crystal & symmetry & case & functional & remark & result & experiment \\
\hline
TaAl5 & P6322 & - & DFT-r2SCAN & - & heat of formation -0.19 eV/atom & - \\
Zn6S5Se & P3m1 & -0.75% biaxial strain in the (0001) plane & HSE06@PBE & - & calculated band-gap energy 2.72 eV & - \\
Ge1 O5 V2 & Cmc21 & - & PBE+U & - & heat of formation -2.26 eV/atom & - \\
S4 Sn1 V1 & P3m1 & - & DFT-HSE06 & - & calculated band-gap energy 0.27 eV & - \\
Nb3ZrO8 & Cmmm & +1.2% biaxial strain in the (010) plane & SevenNet-l3i5 (machine-learned potential) & - & volume per atom 11.0 A^3/atom & - \\
Ga2 In1 Lu1 O6 & R3 & -0.8% biaxial strain parallel to (0001) & DFT-PBEsol & - & volume per atom 11.2 A^3/atom & - \\
Al1 B1 N1 Sb1 & P-6m2 & - & PBE+D3 & doubtful & D(E) averaged from about 0.2 eV below to about 0.2 eV above E_F 0.024 states/eV per atom & - \\
Mo1 Ni1 & R-3m & - & r2SCAN+rVV10 & - & calculated band-gap energy 0.00 eV & - \\
Cd1 S6 Zn5 & Cm & +0.8% biaxial strain parallel to (100) & PET-OMat-S (machine-learned potential) & - & E(ε) − E(0) 0.972 meV atom⁻¹; mean in-plane stress σ_∥ (positive = tensile) 0.912 GPa & - \\
β′-MgAg & - & - & vdW-DF-C09 & - & bulk modulus B 77 GPa & bulk modulus 66.2 GPa (single crystal, 250 K, adiabatic) \\
Co2 Cu2 Ni3 & R3m & -3% biaxial strain parallel to (0001) & DFT-PBE & - & volume per atom 10.7 A^3/atom & - \\
rutile-type cobalt(II) fluoride & - & -4.5% biaxial strain parallel to (001) & rSCAN & - & magnetization M 0.00 Bohr magnetons per atom & - \\